DFT-PBEsol gives Cs4Sn3PbF12 (space group Im-3m) a volume per atom of 21.2 Å³ per atom.

DFT (r2SCAN) gives AsHfNi4P (space group No. 65) a volume per atom of 12.5 Å³ per atom.

PET-OMAD-S (machine-learned potential) predicts that Ge2S2SnTe (space group No. 156) has a volume per atom of 23.0 Å³ per atom.

SevenNet-l3i5 (machine-learned potential) predicts that wurtzite AsIn has a volume per atom of 29.5 Å³ per atom. Measurements on AsIn (F-43m) find a volume of 27.79 Å³/atom (diffraction).

DFT-PBEsol predicts that Ni3Sn-type InTi3 has a volume per atom of 17.4 Å³ per atom.

DFT-PBE predicts that Al4AsSb3 (space group No. 215) has a volume per atom of 28.3 Å³ per atom.

DFT-PBE predicts that Al2Ga2N3P (space group No. 156) has a volume per atom of 13.2 Å³ per atom.

DFT (LDA) predicts that AsIn4N2Sb (space group No. 25) has a volume per atom of 22.1 Å³ per atom.

PET-MAD-S 1.6 (machine-learned potential) predicts that In2PSb (space group P-4m2) has a volume per atom of 30.1 Å³ per atom.

DFT-PBEsol gives GeLa2Li2Si2 (space group No. 36) a volume per atom of 20.6 Å³ per atom.

DFT-PBE gives CdO3Sn (space group No. 12) a volume per atom of 14.5 Å³ per atom.

MACE-MPA-0 (machine-learned potential) predicts that SiSn3 (space group No. 1) (remark: doubtful) has a volume per atom of 28.6 Å³ per atom.

PBE+D3 gives Cd3HgTe4 (space group No. 215) a volume per atom of 35.3 Å³ per atom.

CHGNet 0.3.0 (machine-learned potential) predicts that Mg3Cd (space group P63/mmc) has a volume per atom of 22.0 Å³ per atom.

DFT (LDA) predicts that BrC2Y3 (space group No. 164) has a volume per atom of 18.3 Å³ per atom.

DFT-PBE predicts that CNbTa (space group No. 156) has a volume per atom of 14.1 Å³ per atom.

MACE-MPA-0 (machine-learned potential) predicts that NbSb2Ta (space group No. 44) has a volume per atom of 21.5 Å³ per atom.

DFT-PBEsol gives Ba2Br3Fe4P3 (space group No. 38) a volume per atom of 22.1 Å³ per atom.

EAM (force field) predicts that Ag2Ni (space group No. 69) has a volume per atom of 15.5 Å³ per atom.

DFT-PBEsol gives 3C-GaP a volume per atom of 20.1 Å³ per atom. When GaP (F-43m) is measured, the volume is 20.24 Å³/atom (diffraction).

SevenNet-l3i5 (machine-learned potential) gives Ag2K4NbS8V (space group No. 22) a volume per atom of 28.2 Å³ per atom.

PET-OMat-S (machine-learned potential) predicts that MoO9W2 (space group No. 65) has a volume per atom of 15.5 Å³ per atom.

RPBE gives MnSb4 (space group No. 2) (remark: doubtful) a volume per atom of 29.5 Å³ per atom.

SevenNet-0 (machine-learned potential) gives TiVO4 (space group Cmmm) a volume per atom of 10.5 Å³ per atom.

DFT-PBE predicts that ILi (space group No. 186) has a volume per atom of 33.6 Å³ per atom. Measurements on ILi (Fm-3m) find a volume of 27.00 Å³/atom (diffraction).

MACE-MPA-0 (machine-learned potential) predicts that LiN3Na2O6 (space group No. 44) has a volume per atom of 12.9 Å³ per atom.

DFT-PBEsol gives willemite-II N4Si3 a volume per atom of 9.6 Å³ per atom. In the lab, N4Si3 (P63/m) shows a volume of 10.42 Å³/atom (diffraction).

DFT-PBE gives LaO8Ta2Y (space group No. 5) a volume per atom of 13.3 Å³ per atom.

PET-MAD-S 1.6+D3(BJ) (machine-learned potential) predicts that BiS3Sb (space group No. 8) has a volume per atom of 25.0 Å³ per atom.

DFT (LDA) gives F3In (space group No. 167) (remark: doubtful: it relaxed to a cell whose proportions differ from the given one's by over 8%) a volume per atom of 13.5 Å³ per atom. In the lab, F3In (R-3c) shows a volume of 15.19 Å³/atom (diffraction).

DFT (r2SCAN) gives L12 AuPd3 a volume per atom of 15.5 Å³ per atom.

DFT-PBEsol gives calcite CCaO3 (space group No. 167) a volume per atom of 12.2 Å³ per atom. In experiments on it, the volume is 12.27 Å³/atom (diffraction).